DFT results

## AuAsO4 in I-4, (100) slab, 12.1 Å film
DFT (LDA) results
ionization energy: 8.06 eV

## BeZn3Se4 in R3m, (11-20) slab, 3.9 Å film
r2SCAN+rVV10 results
ionization energy: 6.20 eV

## Rb4GaI5 in I4, (100) surface, 11.2 Å film
DFT-PBEsol results
ionization energy: 4.88 eV

## YScCS in P63mc, (11-20) slab, 3.5 Å film
DFT-HSE06 results
ionization energy: 4.04 eV

## MgYCuP2 in P3m1, (11-20) slab, 16.0 Å film
DFT-PBEsol results
ionization energy: 3.82 eV

## Tl2Te3 in C2/c, (010) surface, 12.9 Å film
DFT-r2SCAN results
ionization energy: 4.78 eV

## BaCaCdPAs in Cmc21, (100) slab, 6.5 Å film
DFT-HSE06 results
ionization energy: 3.93 eV

## PtSnSe, slab cut parallel to the (100) plane, about 9 Å thick, with Si for the outermost Sn
DFT-HSE06 results
ionization energy: 5.12 eV

## In2TiO3 in Pnma, (100) slab, 6.0 Å film
DFT-HSE06 results
ionization energy: 4.85 eV

## FeNb2O6 in C2/m, (010) slab, 5.6 Å film
DFT-PBEsol results
ionization energy: 3.73 eV

## GaAlAsSb in Pmm2, (100) slab, 6.3 Å film
DFT-r2SCAN results
ionization energy: 4.91 eV

## In4Ga2Te3Se3 in Cm, two-dimensional structure, 2 layers
r2SCAN+D3(BJ) results
remark: doubtful
ionization energy: 5.21 eV

## RhClI2 in C2/m, two-dimensional structure, 2 layers
HSE06+D3 results
ionization energy: 6.46 eV

## Cd2OS in I-42d, (110) slab, 3.9 Å film
vdW-DF3-opt1 results
ionization energy: 6.07 eV

## SrS3 in P-421m, (100) slab, 10.0 Å film
DFT-PBEsol results
ionization energy: 5.21 eV

## B2PAs in I-42d, (110) slab, 8.2 Å film
TASK results
ionization energy: 5.50 eV

## ThCuAsO in P4/nmm, (100) slab, 3.9 Å film
DFT-r2SCAN results
ionization energy: 3.73 eV

## MgZrN2 in I41/amd, (101) slab, 12.0 Å film
DFT-PBEsol results
ionization energy: 4.29 eV

## IrPTe in Pca21, (010) slab, 18.2 Å film
DFT-r2SCAN results
ionization energy: 5.15 eV

## BaYb2NiO5 in Immm, (100) surface, 5.5 Å film
optPBE-vdW results
remark: doubtful: the cells may be in different spin or electronic states, so their differences needn't come from the stated change; 4f levels left out
ionization energy: 3.46 eV

## RbBeF3 in P212121, (001) surface, 6.3 Å film
r2SCAN+D3(BJ) results
ionization energy: 7.73 eV

## chalcopyrite CdSiP2, (110) slab, 18.0 Å film
r2SCAN+D4 results
ionization energy: 5.68 eV

## CaHgO2 in P63/mmc, (11-20) surface, 8.9 Å film
DFT-PBEsol results
ionization energy: 4.67 eV

## Cs2AgBiCl6 in I4/m, (100) slab, 15.1 Å film
SG4 results
ionization energy: 5.60 eV
experiment: Cs2AgBiCl6 (Fm-3m): ionisation energy = 6 eV (film, UPS)